How well do first-principles methods describe TlO4Cl (F-43m)?

### Volume
| source | value | notes |
|---|---|---|
| lab | 18.36 Å³/atom | diffraction |
| MACE-MPA-0 (machine-learned potential) | 19.22 Å³/atom | calculated |
| PBE | 19.65 Å³/atom | calculated |
| PBEsol | 17.91 Å³/atom | calculated |
| SevenNet-l3i5 (machine-learned potential) | 19.64 Å³/atom | calculated |
| r²SCAN | 17.92 Å³/atom | calculated |
| PET-OMAD-S (machine-learned potential) | 18 Å³/atom | calculated |
| LDA | 16.13 Å³/atom | calculated |

### Lattice constant a
| source | value | notes |
|---|---|---|
| lab | 7.72 Å | cubic, high-temperature phase, above 266 C |
| lab | 7.7 Å | cubic KClO4 type, form stable above 266 C |
| PBE | 7.784 Å | calculated |
| r²SCAN | 7.548 Å | calculated |